Ba2SnAs2 in Cmc2_1, #36
functional: DFT-PBEsol
calculated density: 5.675 g/cm³
mean distance to the closest neighbouring atom: 2.909 Å
lattice parameter a: 4.311 Å
unit cell dimension b: 20.94 Å
unit cell dimension c: 7.044 Å
avg. distance from Sn to its 4 NNs: 2.915 Å

ordered PdTe0.75S1.25 in R3, #146
functional: DFT-PBE
calculated density: 6.540 g/cm³
mean distance to the closest neighbouring atom: 2.412 Å
lattice parameter a: 8.902 Å
unit cell dimension c: 10.75 Å
avg. distance from Te to its 4 NNs: 2.639 Å
avg. distance from S to its 4 NNs: 2.526 Å

LiCu in P4/mmm
functional: DFT-PBEsol
calculated density: 4.745 g/cm³
mean distance to the closest neighbouring atom: 2.512 Å
avg. distance from Li to its 12 NNs: 2.598 Å
avg. distance from Cu to its 12 NNs: 2.598 Å

Mg2ZnCd3O6 in Cm, #8
functional: DFT-PBEsol
calculated density: 5.452 g/cm³
mean distance to the closest neighbouring atom: 2.026 Å
lattice parameter a: 5.963 Å
unit cell dimension b: 10.31 Å
unit cell dimension c: 5.422 Å
conventional unit-cell parameter β: 90.12 °

Na6CuAgO4 in R-3, #148
functional: DFT-PBE
calculated density: 3.246 g/cm³
mean distance to the closest neighbouring atom: 2.119 Å
lattice parameter a: 6.841 Å
unit cell dimension c: 14.14 Å
avg. distance from Cu to its 2 NNs: 1.818 Å
avg. distance from Ag to its 2 NNs: 2.017 Å

Ba2OI2 in Ibam, #72
functional: DFT-PBE
calculated density: 4.780 g/cm³
mean distance to the closest neighbouring atom: 2.986 Å
lattice parameter a: 7.805 Å
unit cell dimension b: 14.03 Å
unit cell dimension c: 6.910 Å
avg. distance from Ba to its 2 NNs: 2.555 Å
expt.: a = 7.492, b = 13.909, c = 6.747 Å (re-indexed published powder X-ray pattern, on the paper's own axes)

IrPt3Ag4 in P-6m2, #187
functional: DFT-PBE
calculated density: 15.38 g/cm³
mean distance to the closest neighbouring atom: 2.784 Å
lattice parameter a: 5.589 Å
unit cell dimension c: 4.826 Å
avg. distance from Ir to its 12 NNs: 2.845 Å
avg. distance from Pt to its 12 NNs: 2.849 Å

ScBiO2Se in Cmcm, #63
functional: DFT-PBE
calculated density: 6.956 g/cm³
mean distance to the closest neighbouring atom: 2.347 Å
lattice parameter a: 5.408 Å
unit cell dimension b: 12.03 Å
unit cell dimension c: 5.354 Å
avg. distance from Bi to its 4 NNs: 2.366 Å

Li2Ga2S3O in Pc, #7
functional: DFT-PBEsol
calculated density: 3.211 g/cm³
mean distance to the closest neighbouring atom: 2.049 Å
lattice parameter a: 5.821 Å
unit cell dimension b: 6.370 Å
unit cell dimension c: 9.232 Å
conventional unit-cell parameter β: 126.7 °

MgZnCdO3 in Cm, #8
functional: DFT (r2SCAN)
calculated density: 5.253 g/cm³
mean distance to the closest neighbouring atom: 2.004 Å
lattice parameter a: 17.38 Å
unit cell dimension b: 3.316 Å
unit cell dimension c: 5.805 Å
conventional unit-cell parameter β: 109.0 °

ordered Sn0.25Si0.75 in P1, #1
functional: DFT-PBEsol
calculated density: 4.079 g/cm³
mean distance to the closest neighbouring atom: 2.423 Å
lattice parameter a: 5.896 Å
unit cell dimension b: 5.972 Å
unit cell dimension c: 5.982 Å
avg. distance from Si to its 4 NNs: 2.454 Å

CdAlGaS4 in I-4, #82
functional: DFT-PBEsol
calculated density: 3.625 g/cm³
mean distance to the closest neighbouring atom: 2.303 Å
lattice parameter a: 5.528 Å
unit cell dimension c: 10.12 Å
avg. distance from Ga to its 4 NNs: 2.284 Å
avg. distance from Al to its 4 NNs: 2.263 Å

InB2N3 in Cm, #8
functional: DFT-PBE
calculated density: 4.466 g/cm³
mean distance to the closest neighbouring atom: 1.641 Å
lattice parameter a: 13.06 Å
unit cell dimension b: 2.692 Å
unit cell dimension c: 9.369 Å
conventional unit-cell parameter β: 126.3 °

ordered Zn0.5Cd0.5SnAsP in P1, #1
functional: DFT (r2SCAN)
calculated density: 5.133 g/cm³
mean distance to the closest neighbouring atom: 2.470 Å
lattice parameter a: 5.886 Å
unit cell dimension b: 5.889 Å
unit cell dimension c: 7.170 Å
avg. distance from Zn to its 4 NNs: 2.438 Å

ordered Zn0.25Cd0.75S0.5Se0.5 in Pm, #6
functional: DFT-PBE
calculated density: 4.930 g/cm³
mean distance to the closest neighbouring atom: 2.520 Å
lattice parameter a: 7.278 Å
unit cell dimension b: 4.187 Å
unit cell dimension c: 7.323 Å
conventional unit-cell parameter β: 109.4 °

ilmenite-type ZnSnO3 in R-3
functional: DFT-PBEsol
calculated density: 6.729 g/cm³
mean distance to the closest neighbouring atom: 2.033 Å
lattice parameter a: 5.315 Å
unit cell dimension c: 14.04 Å
avg. distance from Zn to its 6 NNs: 2.157 Å
expt.: a = 5.284, c = 14.091 Å (powder, X-ray diffraction)